[r2SCAN+rVV10] Hg3Zn3Se4S2(001) surface [C2, monoclinic]: valence band maximum below the vacuum level = 5.26 eV
[r2SCAN] columbite TiO2: bulk elastic modulus = 229 GPa [experimental value: bulk modulus 258 GPa (powder)]
[r2SCAN] Zr7N8 [P-1], (-212) surface: adsorption energy of the undissociated CH4 molecule with the r²SCAN meta-GGA = -0.16 eV
[r2SCAN+rVV10] CsLi2Ba2Pt2 [I4/mmm, tetragonal] (remark: the magnetic order is undecided): largest atomic magnetic moment = 0.11 μB, J_s = 0.01 T, magnitude of the spin polarisation P at the Fermi energy = 1 %
[r2SCAN] Zr2IrAl3 [R-3m], (21-31) surface: work function = 3.80 eV
[r2SCAN+U+rVV10] (H3O)PbFe5(HSO4)6(SO4)6 [P1, triclinic] (remark: the magnetic order is undecided): largest atomic magnetic moment = 4.06 μB, J_s = 0.06 T, FM stabilisation energy against the most favourable competing order = -4 meV per magnetic atom
[r2SCAN+rVV10] SrCaSi [Pnma]: V/N = 29.9 A^3/atom [experimental value: volume 30.63 Å³/atom (diffraction)]
[r2SCAN] Tc3P [C2/m, monoclinic]: E_hull (compound itself excluded from the hull) = 30 meV/atom, electronic density of states at the Fermi level N(E_F) = 0.56 per eV per atom
[r2SCAN] AlV2O4 [Cmmm, orthorhombic]: largest atomic magnetic moment = 1.80 μB, J_s = 0.00 T, magnitude of the spin polarisation P at the Fermi energy = 0.00 %, FM stabilisation energy against the most favourable competing order = -138.1 meV per magnetic atom
[r2SCAN] La2WO6 [C2/c, monoclinic]: magnetic moment per atom = 0.00 μ_B/atom
[a fit to the RPA's screening (on r2SCAN's bands)] MgZrS2 [P6_3/mmc, hexagonal]: range-separation parameter of the model dielectric function = 1.33 Å⁻¹
[PBEsol against the same structure relaxed again] TiRhAs [Pnma, orthorhombic], compare: structure: ΔE (PBEsol) with respect to the trial's reported lower-lying structure = -35 meV/atom
[r2SCAN+rVV10] In3Sn2Te6 [R-3m]: shear elastic modulus = 16 GPa, Young modulus = 41 GPa
[r2SCAN+U] Ni7Rh2O10 [P-1]: formation energy from the elements = -1.11 eV per atom
[r2SCANh] Ag47InS24 [P2/m]: calculated band-gap energy = 1.74 eV
[r2SCAN] Ta3Be2Si [Cmcm]: magnetic moment per atom = 0.00 μ_B/atom